| crystal | space group | system | method | remark | result | observed |
|---|---|---|---|---|---|---|
| La2YLuO6 | P3m1 | +0.5% uniaxial strain along [11-20] | DFT-PBE | - | atomic volume 14.9 Å3/atom | - |
| cubic BaF2 | Fm-3m | - | WC | without LO-TO splitting | highest optical phonon frequency at Γ 245 cm-1 | highest zone-centre phonon = 240.9 cm⁻¹ (fluorite, single crystal, 300 K, Raman spectroscopy) |
| rhombohedral Mg5S4Se | R3m | - | MACE-MPA-0 (machine-learned potential) | - | GH 18.53 GPa; Hill Young's modulus EH 49.92 GPa; single-crystal elastic constant C11 85.24 GPa; single-crystal elastic constant C12 41.75 GPa; single-crystal elastic constant C13 36.23 GPa; single-crystal elastic constant C33 90.66 GPa | - |
| trigonal CuGaS2 | P3m1 | - | DFT-PBE | - | E_form -0.49 eV/atom | - |
| trigonal Bi2HgSi | P3m1 | - | DFT-PBEsol | - | length of lattice vector a 4.555 Å; cell length c 7.548 Å; D_calc 7.919 g/cm^3; average nearest-neighbor distance 2.737 Å; minimum first-shell coordination distance d_min of Hg 2.803 Å; longest center-to-vertex distance in the Hg coordination polyhedron 2.918 Å | - |
| trigonal Ga4S2SeTe | P3m1 | (0001) biaxial strain, ε∥ = +1.6%, ε⊥ = 0 | PBE+D3(BJ) | - | energy relative to the unstrained structure 4.081 meV/atom; mean biaxial stress (tension positive) 1.765 GPa | - |
| CSi3 | P-4m2 | - | DFT-PBE | without LO-TO splitting | highest optical phonon frequency at Γ 612 cm-1 | - |
| LuNbO4 | Cmmm | - | DFT-PBEsol | - | atomic volume 12.6 Å3/atom | - |